First-principles data

We ran PBEsol on monoclinic Mg4ZrSnO8 (No. 10) and found that its mean electron mass is 0.41 m_e.

When AgPd2Sn (F-43m) is calculated with LDA, the energy of formation is -0.29 eV/atom.

When hexagonal ordered Sn0.5Ge0.5 (No. 186) is calculated with GFN1-xTB (tight binding), the energy relative to the P2/c structure is 138.6 meV/atom.

We ran PBE on Ga4PAsSb2 (P3m1) and found that its volume is 26.2 Å³/atom.

When tetragonal ordered Mg0.75Zn0.25O (No. 123) (under 2.5 GPa pressure) is calculated with MACE-MPA-0+D3(BJ) (machine-learned potential), the volume is 9.4 Å³/atom.

When trigonal NbWS3Se (No. 156) (+1.2% (0001) biaxial strain) is calculated with PBE+D3(BJ) (remark: doubtful: the average over energy may be far from the value at the Fermi level itself, and can even change the other way), the density of states within about 0.2 eV of the Fermi level is 0.459 states/eV per atom.

When an atomically thin sheet of P2SeS2 is calculated with HSE06, the ionization energy is 6.54 eV.

We ran LAK on trigonal K3ClI2 (No. 164) and found that its calculated band gap is 4.26 eV.

We ran PBE on orthorhombic ordered Na1.5Li0.5ZnS2 (No. 44) (+0.8% strain applied along the [100] axis) and found that its mean electron mass is 0.23 m_e.

We ran LDA on cubic Zn3P2 (trizinc diphosphide) (No. 224) and found that its volume is 17.3 Å³/atom. Experimentally, Zn3P2 (P42/nmc) has a volume of 18.59 Å³/atom (diffraction).

We ran PBE on monoclinic strontium zinc tungstate (-2% (001) biaxial strain) and found that its calculated band gap is 2.97 eV.

When Y2BiO2 (I4/mmm) (+1.5% biaxial strain in the (001) plane) is calculated with PET-OMAD-S (machine-learned potential), the volume is 20.0 Å³/atom.